Simulation summary

With GGA-PBE, we obtain for a neutral O vacancy (site 1 of 8) in MgZnAl4O8 [Cm] (28-atom cell, from the pure elements) a ΔE_f of 6.3 eV.
Calculations on Mo3VS8 [Imm2] with LDA (remark: doubtful) yield a density of electronic states g(E) within roughly 0.4 eV on either side of the Fermi level of 0.242 states/eV per atom.
With PBE+D4, we obtain for the (10-10) surface of wurtzite ZnO [P63mc] (11.4 Å film) a CBM depth below vacuum of 5.0 eV. In experiments on it, the electron affinity is 4.6 eV ((10-10) face).
Calculations on the neutral N vacancy (next to 2 Al and 4 Sc) in ordered Sc0.75In0.125Al0.125N [Pmmm] (32-atom cell, from the pure elements) with revPBE (remark: doubtful: it includes the strain energy of another functional's geometry) yield a ΔE_f of 3.4 eV.
With GGA-PBE, we obtain for the (110) face of SnTiS4 [Imma] (10.2 Å film) an ionization energy of 6.3 eV.
Calculations on In2Ni3Sb2 [C2/m] with PET-OMat-S (machine-learned potential) yield a polycrystalline shear modulus in the Voigt-Reuss-Hill approximation of 38.55 GPa, an isotropic Young's modulus in the Voigt–Reuss–Hill (VRH) scheme of 100.8 GPa, a ν (Hill average) of 0.307, a longitudinal sound velocity v_l (polycrystalline) of 4.065 km s⁻¹, a v_t (polycrystal) of 2.146 km s⁻¹ and an elastic Debye temperature θ_D of 270.6 K.
Calculations on the (010) face of TiTaO4 [Cmmm] (13.6 Å film) with GGA-PBE yield a work function of 4.3 eV.
With GGA-PBEsol, we obtain for the neutral Pd vacancy in cubic palladium diselenide (24-atom cell) a density of electronic states g(E) within roughly 0.4 eV on either side of the Fermi level of 0.574 states/eV per atom.